{"compound": "tetragonal tungsten digermanide", "space_group": "I4/mmm, tetragonal", "method": "DFT-PBE", "DOS within ~0.4 eV of E_F [states/eV per atom]": 0.287}
{"compound": "Au", "space_group": "Fm-3m", "method": "rSCAN", "DOS within ~0.4 eV of E_F [states/eV per atom]": 0.269, "ħω_p (directional average) [eV]": 9.126, "mean ρ_0 × λ over crystal directions [10⁻¹⁶ Ω m²]": 8.547, "observed": "plasma energy = 9.03 eV (Drude fit by eye to infrared optical constants)"}
{"compound": "tetragonal VTaO4", "space_group": "I-4m2, tetragonal", "method": "DFT (r2SCAN)", "DOS within ~0.4 eV of E_F [states/eV per atom]": 0.228, "spin polarisation near the Fermi level [%]": 89.09, "largest atomic spin magnetic moment [Bohr magnetons]": 1.870}
{"compound": "trigonal Ni7Sn2Si2", "space_group": "P3m1, trigonal", "system": "periodic 4/4 multilayer", "method": "optB88-vdW", "DOS within ~0.4 eV of E_F [states/eV per atom]": 0.563}
{"compound": "orthorhombic PtCoSi2", "space_group": "Pmc2_1, orthorhombic", "method": "DFT-PBEsol", "DOS within ~0.4 eV of E_F [states/eV per atom]": 0.266}
{"compound": "tetragonal CoNiSi4", "space_group": "P4/mmm, tetragonal", "method": "AM05", "DOS within ~0.4 eV of E_F [states/eV per atom]": 0.193}
{"compound": "orthorhombic SnPbCSi", "space_group": "Pmm2, orthorhombic", "system": "periodic 1/1 multilayer", "method": "r²SCAN+D3(BJ)", "DOS within ~0.4 eV of E_F [states/eV per atom]": 0.191}
{"compound": "TiNbRu4Al2", "space_group": "P4/mmm", "system": "2 + 2 superlattice", "method": "DFT (r2SCAN)", "remark": "doubtful: the k-mesh, or the interpolation on it, may be too coarse", "DOS within ~0.4 eV of E_F [states/eV per atom]": 0.396}
{"compound": "FeCo2", "space_group": "P-6m2", "method": "DFT (r2SCAN)", "DOS within ~0.4 eV of E_F [states/eV per atom]": 0.924, "spin polarisation near the Fermi level [%]": -72.52, "largest atomic spin magnetic moment [Bohr magnetons]": 2.743}
{"compound": "rhombohedral NbW3", "space_group": "R-3m, rhombohedral", "method": "DFT (r2SCAN)", "DOS within ~0.4 eV of E_F [states/eV per atom]": 0.388}
{"compound": "TaNb5C3N3", "space_group": "P31m", "system": "1 + 1 superlattice", "method": "DFT (r2SCAN)", "DOS within ~0.4 eV of E_F [states/eV per atom]": 0.392}
{"compound": "hexagonal ordered NiSe0.5S0.5", "space_group": "P-6m2, hexagonal", "system": "periodic 1/1 multilayer", "method": "RPBE", "DOS within ~0.4 eV of E_F [states/eV per atom]": 0.792}
{"compound": "delta-hafnium(III) nitride", "method": "DFT-PBE", "DOS within ~0.4 eV of E_F [states/eV per atom]": 0.304}
{"compound": "NiVPt", "space_group": "P4/mmm", "system": "2 + 2 superlattice", "method": "DFT-PBEsol", "DOS within ~0.4 eV of E_F [states/eV per atom]": 1.188, "spin polarisation near the Fermi level [%]": 2.00, "largest atomic spin magnetic moment [Bohr magnetons]": 0.361}
{"compound": "monoclinic SnPbGe2P2As2", "space_group": "Cm, monoclinic", "system": "periodic 2/2 multilayer", "method": "DFT-PBEsol", "DOS within ~0.4 eV of E_F [states/eV per atom]": 0.334}
{"compound": "trigonal PdRh", "space_group": "P-3m1, trigonal", "system": "periodic 3/3 multilayer", "method": "DFT-PBE", "DOS within ~0.4 eV of E_F [states/eV per atom]": 1.470}
{"compound": "monoclinic AgCuNiSn", "space_group": "Pm, monoclinic", "system": "periodic 4/4 multilayer", "method": "DFT-PBEsol", "DOS within ~0.4 eV of E_F [states/eV per atom]": 0.465}
{"compound": "monoclinic Co2Sb2PS", "space_group": "Pm, monoclinic", "method": "RPBE", "DOS within ~0.4 eV of E_F [states/eV per atom]": 0.289}
{"compound": "orthorhombic BaCaNb2O6", "space_group": "Amm2, orthorhombic", "method": "DFT-PBE", "remark": "doubtful", "DOS within ~0.4 eV of E_F [states/eV per atom]": 0.257}
{"compound": "monoclinic PdNiSiGe", "space_group": "P2_1, monoclinic", "system": "periodic 2/2 multilayer", "method": "DFT (LDA)", "DOS within ~0.4 eV of E_F [states/eV per atom]": 0.308}
{"compound": "hexagonal MgCu2Si", "space_group": "P6_3/mmc, hexagonal", "method": "SCAN", "DOS within ~0.4 eV of E_F [states/eV per atom]": 0.182}
{"compound": "Ti6AlInC2", "space_group": "P4/mmm", "system": "1 + 1 superlattice", "method": "DFT (r2SCAN)", "DOS within ~0.4 eV of E_F [states/eV per atom]": 0.641}
{"compound": "hexagonal Li2TaNbN2Cl2", "space_group": "P-6m2, hexagonal", "system": "periodic 1/1 multilayer", "method": "PW91", "remark": "doubtful", "DOS within ~0.4 eV of E_F [states/eV per atom]": 0.421}
{"compound": "trigonal MnCo2Ni", "space_group": "P3m1, trigonal", "method": "DFT-PBEsol", "DOS within ~0.4 eV of E_F [states/eV per atom]": 1.364, "spin polarisation near the Fermi level [%]": -12.42, "largest atomic spin magnetic moment [Bohr magnetons]": 1.556}
{"compound": "tetragonal VW", "space_group": "P4/nmm, tetragonal", "system": "periodic 2/2 multilayer", "method": "DFT-PBE", "DOS within ~0.4 eV of E_F [states/eV per atom]": 0.831, "ħω_p (directional average) [eV]": 7.071, "ħω_p,ab [eV]": 7.035, "c-axis unscreened plasma energy [eV]": 7.142, "mean ρ_0 × λ over crystal directions [10⁻¹⁶ Ω m²]": 6.105, "bulk resistivity × MFP, basal plane [10⁻¹⁶ Ω m²]": 6.057}
{"compound": "orthorhombic CoPdSbAs", "space_group": "Pmm2, orthorhombic", "method": "SCAN", "DOS within ~0.4 eV of E_F [states/eV per atom]": 0.563}
{"compound": "CoNiCu", "space_group": "P3m1", "method": "DFT (r2SCAN)", "DOS within ~0.4 eV of E_F [states/eV per atom]": 0.879, "spin polarisation near the Fermi level [%]": -68.84, "largest atomic spin magnetic moment [Bohr magnetons]": 2.004}
{"compound": "orthorhombic Sc2TaNbRu2Fe2", "space_group": "Pma2, orthorhombic", "system": "periodic 2/2 multilayer", "method": "DFT-PBEsol", "DOS within ~0.4 eV of E_F [states/eV per atom]": 0.460, "spin polarisation near the Fermi level [%]": 12.89}
{"compound": "Nb3In", "space_group": "Pm-3n", "method": "rev-vdW-DF2", "DOS within ~0.4 eV of E_F [states/eV per atom]": 1.325}
{"compound": "orthorhombic LaYRh2As2", "space_group": "Pmm2, orthorhombic", "system": "periodic 2/2 multilayer", "method": "LAK", "DOS within ~0.4 eV of E_F [states/eV per atom]": 0.510}
{"compound": "rhombohedral FeCoPtNi", "space_group": "R3m, rhombohedral", "method": "DFT-PBEsol", "DOS within ~0.4 eV of E_F [states/eV per atom]": 1.239, "spin polarisation near the Fermi level [%]": -63.77, "largest atomic spin magnetic moment [Bohr magnetons]": 2.727}
{"compound": "orthorhombic PdPtGe2", "space_group": "Pmc2_1, orthorhombic", "system": "periodic 1/1 multilayer", "method": "revPBE", "DOS within ~0.4 eV of E_F [states/eV per atom]": 0.297}